Calculated properties

| formula | space group | case | functional | remark | result | observed |
|---|---|---|---|---|---|---|
| CaZrFe$_{4}$Si$_{4}$ | No. 123 | neutral antisite zirconium on the iron sublattice (Zr$_{Fe}$), 40-atom supercell, referenced to the pure elements | r²SCAN | doubtful: the cell isn't fully relaxed | defect formation energy 0.8 eV | - |
| LaAu$_{2}$ZnGa | No. 119 | - | r2SCAN+SOC | - | electronic DOS in a window of about ±0.2 eV centered on the Fermi energy 0.593 states/eV per atom | - |
| Sr$_{2}$SiO$_{4}$ | No. 70 | - | GGA-PBEsol | - | bulk modulus B$_{0}$ 91 GPa | - |
| LiCaSb | No. 62 | - | vdW-DF | - | theoretical largest energy gap near the Fermi level 0.751 eV; theoretical energy separation between the highest filled and lowest empty states 0.751 eV | - |
| ZrTiO$_{4}$(100) surface | No. 113 | t$_{film}$ = 7.1 Å | HSE | doubtful: it includes the strain energy of another functional's geometry | E$_{surf}$ 1.0 J m-2 | - |
| Cd$_{2}$HgTe$_{3}$ | No. 115 | neutral cadmium vacancy (V$_{Cd}$) (site 2 of 3), 24-atom supercell, referenced to the pure elements | HSE | doubtful: it includes the strain energy of another functional's geometry | defect formation energy 3.3 eV | - |
| CuAlTe$_{2}$ | No. 122 | substitutional silver on the aluminum site (Ag$_{Al}$), dopant: Ag, 25% | r2SCAN+rVV10+SOC | - | theoretical largest energy gap near the Fermi level 1.124 eV; theoretical energy separation between the highest filled and lowest empty states 0.000 eV | undoped CuAlTe2 (I-42d): band gap 2.06 eV (approximate) |
| tetragonal perovskite SnTiO3 | P4mm | Al substituting for Sn, 10% Al | r2SCAN+rVV10 | doubtful | total spin moment per cell 0.141 μB; largest atomic spin magnetic moment 0.020 μB | - |
| Fe$_{5}$As | No. 65 | - | GGA-PBEsol | - | heat of formation 0.0 eV atom⁻¹ | - |
| NaAcTe$_{2}$(11$\bar{2}$0) surface | No. 166 | t$_{film}$ = 9.4 Å | HSE | - | theoretical min. direct gap 2.500 eV | - |
| Cd$_{2}$Zn$_{3}$S$_{3}$Se$_{2}$ | No. 44 | neutral cadmium vacancy (V$_{Cd}$) (next to 4 S), cell size N$_{atoms}$ = 30 | PBEsol+D3 | doubtful: the moment doesn't fit the electron count, so bands are partly filled on this k-mesh | total spin moment per cell 1.237 μB; largest atomic spin magnetic moment 0.200 μB | - |
| LiBr | F-43m | I substituting for Br, 1 in 27 | evGW0@r2SCAN | - | theoretical largest energy gap near the Fermi level 7.356 eV; theoretical energy separation between the highest filled and lowest empty states 7.356 eV | undoped LiBr (NaCl structure, Fm-3m): band gap 7.6 eV |
| W$_{2}$TiVO$_{8}$ | No. 10 | neutral oxygen vacancy (Vac$_{O}$) (next to 2 V and 1 W), 24-atom supercell, referenced to the pure elements | r²SCAN | not the ground state | defect formation energy 6.0 eV | - |
| CoNi$_{2}$CuAl$_{4}$ | No. 166 | - | DFT-LDA | - | electronic DOS in a window of about ±0.4 eV centered on the Fermi energy 0.380 states/eV per atom | - |
| Ba$_{3}$Cu$_{2}$Si$_{4}$ | No. 12 | - | GGA-PBEsol | - | atomic volume 24 Å^3/atom | - |
| NaBa$_{4}$CuC$_{2}$O$_{10}$ | No. 121 | neutral barium vacancy (V$_{Ba}$), cell size N$_{atoms}$ = 36 | SCAN+rVV10 | doubtful | theoretical largest energy gap near the Fermi level 2.352 eV | - |
| ZnCd$_{4}$Se$_{4}$S | No. 82 | - | PET-MAD-S 1.6 (machine-learned potential) | - | atomic volume 27 Å^3/atom | - |
| Ti$_{2}$SiAsTe$_{2}$ | No. 115 | atomically thin sheet, 3-layer stack | rVV10 | doubtful | cleavage energy 0.5 J m-2 | - |
| wolframite-type NiMoO$_{4}$ | - | - | r2SCAN+rVV10 | not the ground state | largest atomic spin magnetic moment 1.642 μB | NiMoO4 (C2/m): ordered moment 1.62 μB (for Ni, 1.5 K, neutron powder diffraction) |
| Sc6Co3AsP2 | C2 | - | r²SCAN | - | heat of formation -0.9 eV atom⁻¹ | - |
| K$_{2}$CdGeSe$_{4}$(100) surface | No. 121 | t$_{film}$ = 4.0 Å | HISS | - | theoretical min. direct gap 3.552 eV | - |
| Cu3NiTe2Se2 | Cmm2 | - | HSEsol | - | atomic volume 22 Å^3/atom | - |
| PtGeTe(010) surface | No. 29 | t$_{film}$ = 18.9 Å | TM | doubtful: it includes the strain energy of another functional's geometry | E$_{surf}$ 0.8 J m-2 | - |
| Hf$_{3}$TiSe$_{8}$ | No. 166 | atomically thin sheet, 2-layer stack | vdW-DF3-opt1 | - | electron affinity (EA) 5.4 eV | - |
| Sc$_{2}$Bi$_{3}$SbTe$_{9}$ | No. 8 | - | mBEEF | doubtful: it includes the strain energy of another functional's geometry | heat of formation -0.6 eV atom⁻¹ | - |
| LaIr$_{2}$Ge$_{2}$ | No. 129 | neutral germanium vacancy (V$_{Ge}$) (5-fold site), 30-atom supercell, referenced to the pure elements | optB88-vdW | doubtful: it includes the strain energy of another functional's geometry | defect formation energy 3.0 eV | - |
| Y$_{2}$NiGe(010) surface | No. 11 | t$_{film}$ = 4.1 Å | PET-OMat-S (machine-learned potential) | - | E$_{surf}$ 1.2 J m-2 | - |
| CoPd$_{3}$Si$_{4}$ | No. 6 | - | DFT-LDA | - | electronic DOS in a window of about ±0.4 eV centered on the Fermi energy 0.286 states/eV per atom | - |
| RbKCaH$_{4}$(100) surface | No. 107 | t$_{film}$ = 4.4 Å | HSE12s | - | ionization energy 4.8 eV | - |
| Mo2Ni11PdZn2 | I4/mmm | - | r²SCAN | - | heat of formation -0.1 eV atom⁻¹ | - |
| TaTiVSnS$_{8}$ | No. 10 | - | HSE06+D3(BJ) | - | largest atomic spin magnetic moment 1.825 μB | - |
| FeSi | Pm-3m | As substituting for Fe, 1 in 16 | GGA-PBEsol | - | substitutional energy 5.4 eV | - |